{"formula": "WSeTe", "sg": "C2/m", "case": "(100) biaxial strain, ε = -1%", "xc": "SCAN", "density of states within about 0.2 eV of the Fermi level [states/eV per atom]": 0.233}
{"formula": "indium gallium aluminum phosphide InGa2Al2P5", "sg": "I-4m2", "xc": "DFT (LDA)", "remark": "doubtful: it includes the strain energy of another functional's geometry", "formation energy [eV/atom]": -0.43}
{"formula": "LiNbOsSn intermetallic", "sg": "F-43m", "xc": "M11", "theoretical smallest direct gap [eV]": 6.093}
{"formula": "Ga2Al4N3As3", "sg": "Cm", "case": "uniaxially strained by -0.8% along [100]", "xc": "HISS", "remark": "doubtful", "theoretical smallest direct gap [eV]": 0.793}
{"formula": "calcium aluminum carbide CaAl2C2", "sg": "P-3m1", "case": "at 2 GPa", "xc": "DFT-PBEsol", "lowest optical phonon at the zone centre (negative if imaginary) [cm⁻¹]": 208.1, "mean lattice thermal conductivity at 300 K [W/(m K)]": 29.63, "lattice thermal conductivity across the c axis at 300 K [W/(m K)]": 34.34, "lattice thermal conductivity along the c axis at 300 K [W/(m K)]": 20.20, "mean lattice thermal conductivity at 300 K with a single isotope of each element [W/(m K)]": 30.44}
{"formula": "lithium silver tantalum selenide LiAgTa2Se6", "sg": "R3", "xc": "DFT-PBEsol", "remark": "doubtful", "mean electronic relative permittivity": 23.80, "long-wavelength refractive index (mean over directions)": 4.878}
{"formula": "Al3PAs2", "sg": "I-4m2", "xc": "TASK", "hole mass (harmonic mean over directions) [m_e]": 0.333}
{"formula": "ScIn2AlN4", "sg": "Pmm2", "xc": "RPA@r2SCAN", "formation energy [eV/atom]": -0.71}
{"formula": "MgGeO3", "sg": "P21/m", "case": "(001) biaxial strain, ε = +3.6%", "xc": "HSE06+D3", "lattice constant a [Å]": 5.719, "lattice constant b [Å]": 3.081, "lattice constant c [Å]": 7.284, "density [g/cm³]": 3.821, "mean distance to the nearest neighbour [Å]": 1.806, "shortest distance from O to its first shell of neighbours [Å]": 1.731, "expt.": "unstrained MgGeO3 (ilmenite, R-3): density 4.97 g/cm³"}
{"formula": "lithium titanium fluoride Li2TiF6", "sg": "P-31m", "xc": "DFT-PBEsol", "shear modulus (Hill average) [GPa]": 39.23, "Young's modulus (Hill average) [GPa]": 97.01, "elastic constant C11 [GPa]": 104.0, "elastic constant C12 [GPa]": 30.47, "elastic constant C13 [GPa]": 39.97}
{"formula": "silver zirconium fluoride Ag3ZrF7", "sg": "Cm", "xc": "DFT-r2SCAN", "volume [Å³/atom]": 14.5}
{"formula": "Cs2HgGeSe4", "sg": "I-42m", "xc": "DFT-HSE06", "formation energy [eV/atom]": -0.80}
{"formula": "AgCu2", "sg": "P63/mmc", "xc": "DFT-HSE06", "bulk modulus [GPa]": 108}
{"formula": "Mg2Cd4Se5Te", "sg": "P3m1", "xc": "DFT-HSE06", "volume [Å³/atom]": 29.2}
{"formula": "HfTiSi2O8", "sg": "I-4m2", "xc": "DFT-r2SCAN", "highest zone-centre vibration of the computed cell [cm⁻¹]": 1070, "energy of mixing from HfSiO4 and TiSiO4 in the I41/amd structure [meV/atom]": 15.53}
{"formula": "Al8AsN7", "sg": "F-43m", "xc": "PET-OMat-S (machine-learned potential)", "energy of mixing from AlAs and AlN in the F-43m structure [meV/atom]": 253.5, "Poisson's ratio (Hill average)": 0.255, "Vickers hardness (empirical estimate) [GPa]": 14.19, "longitudinal speed of sound in a polycrystal [km/s]": 9.220, "transverse speed of sound in a polycrystal [km/s]": 5.289, "elastic Debye temperature [K]": 763.8}
{"formula": "cadmium mercury zinc selenide CdHg3Zn4Se8", "sg": "P3m1", "xc": "PET-OMat-S+D3(BJ) (machine-learned potential)", "elastic constant C44 [GPa]": 16.88, "Poisson's ratio (Hill average)": 0.343, "longitudinal speed of sound in a polycrystal [km/s]": 3.494, "transverse speed of sound in a polycrystal [km/s]": 1.708, "elastic Debye temperature [K]": 193.1}
{"formula": "BaAg2SiTe3Se", "sg": "Cm", "xc": "SevenNet-0 (machine-learned potential)", "shear modulus (Hill average) [GPa]": 8.23, "Young's modulus (Hill average) [GPa]": 22.74, "highest zone-centre vibration of the computed cell [cm⁻¹]": 364.2, "Poisson's ratio (Hill average)": 0.382, "longitudinal speed of sound in a polycrystal [km/s]": 2.776, "transverse speed of sound in a polycrystal [km/s]": 1.214}
{"formula": "Mg2Hg2STe3", "sg": "Pmm2", "xc": "PBEsol0+SOC", "lowest optical phonon at the zone centre (negative if imaginary) [cm⁻¹]": 23.23}
{"formula": "Ag2CaPbBr6", "sg": "R3", "xc": "DFT-PBEsol", "volume [Å³/atom]": 29.5}
{"formula": "Si4C3Ge", "sg": "P-43m", "xc": "DFT-r2SCAN", "remark": "doubtful", "phonon-limited resistivity at 300 K [μΩ cm]": 44.1}
{"formula": "vanadium tin nitride V3SnN", "sg": "Pm-3m", "xc": "HSE12s", "remark": "without LO-TO splitting", "highest zone-center phonon frequency [cm-1]": 650}
{"formula": "cadmium lead fluoride CdPbF6", "sg": "R-3", "xc": "DFT-PBEsol", "volume [Å³/atom]": 16.3}
{"formula": "TaZr2Mn", "sg": "Immm", "xc": "DFT-HSE06", "remark": "without LO-TO splitting", "highest zone-center phonon frequency [cm-1]": 283}
{"formula": "YAu3P", "sg": "I4mm", "xc": "PET-OMAD-S (machine-learned potential)", "elastic constant C44 [GPa]": 26.10, "Poisson's ratio (Hill average)": 0.399, "longitudinal speed of sound in a polycrystal [km/s]": 3.524, "transverse speed of sound in a polycrystal [km/s]": 1.442, "elastic Debye temperature [K]": 182.4}
{"formula": "SiC", "sg": "Imm2", "xc": "GFN1-xTB (tight binding)", "remark": "without LO-TO splitting", "highest zone-center phonon frequency [cm-1]": 832, "expt.": "SiC (3-layer polytype, F-43m): highest zone-centre phonon 795 cm⁻¹ (Raman)"}
{"formula": "CuInAl3GaO8", "sg": "R3m", "xc": "DFT-PBEsol", "lowest optical phonon at the zone centre (negative if imaginary) [cm⁻¹]": 81.37}
{"formula": "Sc6Ir3Cu2Ag intermetallic", "sg": "Immm", "xc": "r2SCAN-L", "density of states within about 0.4 eV of the Fermi level [states/eV per atom]": 0.609}
{"formula": "MgInSc2Ni intermetallic", "sg": "Cmcm", "xc": "DFT-r2SCAN", "remark": "doubtful: the cell and its end members may not have kept one structure", "energy of mixing from Mg2Sc2Ni and In2Sc2Ni in the I4/mmm structure [meV/atom]": -85.64}
{"formula": "ZrPd2", "sg": "I4/mmm", "xc": "MACE-MPA-0 (machine-learned potential)", "remark": "without LO-TO splitting", "highest zone-center phonon frequency [cm-1]": 170}
{"formula": "Ag2PbSeTe2", "sg": "Cmc21", "xc": "DFT-r2SCAN", "density [g/cm³]": 6.400, "mean distance to the nearest neighbour [Å]": 2.713, "lattice constant a [Å]": 13.72, "lattice constant b [Å]": 7.712, "lattice constant c [Å]": 7.428, "mean distance from the Pb site to its 4 nearest neighbours [Å]": 2.829}
{"formula": "ScNbO4", "sg": "C2/c", "xc": "DFT-r2SCAN", "remark": "doubtful: it includes the strain energy of another functional's geometry", "formation energy [eV/atom]": -3.38}